Simulation summary

Formula	Space group	System	Theory	Remark	Computed electronic band gap [eV]	observed
rhombohedral VSb2S6	#146	-	HSE06+D3(BJ)	-	0.00	-
In5GaAlN7	R3m	-	HSE06	-	1.66	-
orthorhombic GaIn5P3Sb3	#25	-	SCAN0	doubtful: the step to a band edge, which was taken from another method's bands, may not hold here	0.61	-
hexagonal YZnPb	#194	-	HISS	-	0.00	-
Sr5LaN4	C2/m	+1% biaxial strain in the (100) plane	vdW-DF-cx	-	0.00	-
rhombohedral CsBiS2	#160	using the CsBiSe2 cell parameters	B3PW91	-	2.03	unstrained CsBiS2 (β, CsSbS2 type, P21/c): band gap 1.43 eV
UPt4B	P6/mmm	+1.5% biaxial strain in the (11-20) plane, other dimensions held	HISS	-	0.00	-
Fe2Ni5Pd5	Pmm2	Pmm2 order with 38% unlike pairs	PBEsol	-	0.00	-
monoclinic magnesium silicon nitride (MgSiN2)	#8	-	DD-r2SCANH	-	4.64	MgSiN2 (Pna21): band gap 5.6 eV (X-ray emission and absorption)
Hf4Co2Cu	R-3m	+2.4% uniaxial strain along [0001], other dimensions held	PBEsol	-	0.00	-
HgZnSe2	Cm	+0.75% uniaxial strain along [11-20]	HSE06	-	0.73	-
C16H8N2	P-1	at 3 GPa	TPSS	-	1.31	-
tetragonal CrNi2Al3	#123	-	PBEsol+DMFT	not the ground state	0.00	-
orthorhombic Zn4SSe3	#38	-1.5% uniaxial deformation along [010]	DD-r2SCANH	-	2.80	-
cubic barium disilicide	-	under biaxial strain of +2.4% in the (001) plane	evGW@r2SCAN	doubtful	0.25	unstrained BaSi2 (Pnma): band gap 1.24 eV (diffuse reflectance)
ζ′-Au5Sn	-	under biaxial strain of +3% in the (0001) plane	HISS+SOC	-	0.00	unstrained Au5Sn (R32): band gap 0 eV (a metal, no gap)
rhombohedral SrPdP2O6	#146	-	HSE06	-	2.51	-
orthorhombic Fe3CoNi8	#65	under biaxial strain of +1.5% in the (001) plane	HSE06	-	0.00	-
Ba6Pt5O15	R32	-	HSE06	doubtful: a missing or small moment may come from starting with too little spin, or none	1.16	-
monoclinic SiGe5O12	#8	at a pressure of 6 GPa	optPBE-vdW	-	3.67	-
Sr2BiNbO6	C2/m	-	r2SCAN	-	2.25	-
monoclinic InSH	#6	-	mBEEF	-	2.20	-
tin monoxide (SnO)	-	atomically thin sheet	HSE06	-	3.98	-
tetragonal Ni2CoAl3	#123	-	PBEsol	-	0.00	-
trigonal Zr2TiS6	#163	-	HSE06	-	1.29	-
rhombohedral Al6Si5	#167	at a pressure of 20 GPa	PBEsol	doubtful: the gap is so narrow that the bands may be crossed or inverted	0.13	-
AgInBi	R3m	on the lattice of AgInSb	r2SCAN	-	0.00	-
monoclinic B6P5As	#8	under +2.25% shear between [001] and [010]	evGW@r2SCAN	-	1.80	-
orthorhombic AgCuCoSn	#47	-	vdW-DF2	-	0.00	-
tetragonal La4PSe3	#139	under biaxial strain of +2.25% in the (001) plane	r2SCAN+D3(BJ)-ATM	-	0.00	-
tetragonal Dy2CuGa	#123	-	HSE06	not the ground state	0.00	-
monoclinic Ba3Sr3Pb2SbGe3	#5	under biaxial strain of +1% in the (010) plane	HSE06	-	0.00	-